Mn4AlC3 (P63/mmc) was studied in DFT (r2SCAN), where its largest atomic magnetic moment equals 2.58 μB, its magnetization equals 0.00 T, its absolute value of the spin polarization at EF equals 0.00 % and its energetic preference for ferromagnetism over the lowest-lying alternative ordering equals -28.9 meV per magnetic atom. Within DFT (r2SCAN), rhombohedral scandium carbide (Sc5C2) (R-3m) (remark: the magnetic order is undecided) is found to have a largest atomic magnetic moment of 0.49 μB, a magnetization of 0.09 T, an absolute value of the spin polarization at EF of 27 % and an energetic preference for ferromagnetism over the lowest-lying alternative ordering of 1 meV per magnetic atom. monoclinic InK3LiMgMn2P9Zn7 (Cm) was studied in DFT (r2SCAN), where its largest atomic magnetic moment equals 3.94 μB, its magnetization equals 0.00 T and its energetic preference for ferromagnetism over the lowest-lying alternative ordering equals -131.4 meV per magnetic atom. hexagonal YCo3Cu2 intermetallic (P6/mmm) was studied in DFT (r2SCAN), where its largest atomic magnetic moment equals 1.74 μB, its magnetization equals 0.00 T, its absolute value of the spin polarization at EF equals 0.00 % and its energetic preference for ferromagnetism over the lowest-lying alternative ordering equals -10 meV per magnetic atom. rhombohedral titanium oxide (Ti5O8) (R3) was studied in r²SCAN+U (remark: the magnetic order is undecided), where its largest atomic magnetic moment equals 0.65 μB and its energetic preference for ferromagnetism over the lowest-lying alternative ordering equals -12 meV per magnetic atom. monoclinic titanium manganese ruthenium phosphide (TiMn3RuP4) (P2_1/m) was studied in r²SCAN+rVV10, where its largest atomic magnetic moment equals 3.51 μB, its magnetization equals 0.32 T, its absolute value of the spin polarization at EF equals 39 % and its energetic preference for ferromagnetism over the lowest-lying alternative ordering equals -76.7 meV per magnetic atom. triclinic C14Ca5Fe4MgO40 (P-1) was studied in r²SCAN+U, where its largest atomic magnetic moment equals 3.95 μB, its magnetization equals 0.00 T and its energetic preference for ferromagnetism over the lowest-lying alternative ordering equals -13 meV per magnetic atom. Within DFT (r2SCAN), monoclinic tantalum cobalt germanide (TaCo4Ge4) (P2_1/m) is found to have a largest atomic magnetic moment of 0.77 μB, a magnetization of 0.00 T, an absolute value of the spin polarization at EF of 0.00 % and an energetic preference for ferromagnetism over the lowest-lying alternative ordering of -11 meV per magnetic atom. Within DFT (r2SCAN), rhombohedral manganese nickel aluminum boride (Mn4Ni9Al3B2) (R-3m) is found to have a largest atomic magnetic moment of 3.86 μB, a magnetization of 0.00 T, an absolute value of the spin polarization at EF of 0.00 % and an energetic preference for ferromagnetism over the lowest-lying alternative ordering of -212 meV per magnetic atom. Within hybrid DFT (HSE06), triclinic LaO5RuSi (P-1) is found to have a largest atomic magnetic moment of 1.16 μB, a magnetization of 0.00 T and an energetic preference for ferromagnetism over the lowest-lying alternative ordering of -2 meV per magnetic atom. Within DFT (r2SCAN), Hf3Cr3Si3H2 (Pmmn) is found to have a largest atomic magnetic moment of 2.61 μB, a magnetization of 0.00 T and an absolute value of the spin polarization at EF of 0.00 %. Experiment gives FeO (Fm-3m) an ordered moment of 4.03 μB (for Fe, for the composition Fe₀.₉₉O, at 8 K, by neutron diffraction, on a powder). monoclinic iron oxide (FeO) (C2/c) was studied in hybrid DFT (HSE06), where its largest atomic magnetic moment equals 3.39 μB, its magnetization equals 0.00 T and its energetic preference for ferromagnetism over the lowest-lying alternative ordering equals -54 meV per magnetic atom. Within DFT (r2SCAN), tetragonal MnFeIr4Al2 intermetallic (P4/mmm) is found to have a largest atomic magnetic moment of 3.81 μB, a magnetization of 0.96 T, an absolute value of the spin polarization at EF of 97 % and an energetic preference for ferromagnetism over the lowest-lying alternative ordering of 98.3 meV per magnetic atom. Within r²SCAN+U+rVV10, orthorhombic F2SeV (Pmmn) is found to have a largest atomic magnetic moment of 1.52 μB, a magnetization of 0.00 T and an energetic preference for ferromagnetism over the lowest-lying alternative ordering of -6 meV per magnetic atom. In experiments on MnO (Fm-3m), the ordered moment is 4.79 μB (for Mn). Within r²SCAN+U, tetragonal manganese oxide (MnO) (I-4m2) is found to have a largest atomic magnetic moment of 3.99 μB, a magnetization of 0.00 T and an energetic preference for ferromagnetism over the lowest-lying alternative ordering of -178 meV per magnetic atom. tetragonal nickel palladium indium telluride (NiPd6InTe) (I4/mmm) was studied in DFT (PBEsol) (remark: the magnetic order is undecided), where its largest atomic magnetic moment equals 0.82 μB, its magnetization equals 0.00 T, its absolute value of the spin polarization at EF equals 0.00 % and its energetic preference for ferromagnetism over the lowest-lying alternative ordering equals -1 meV per magnetic atom.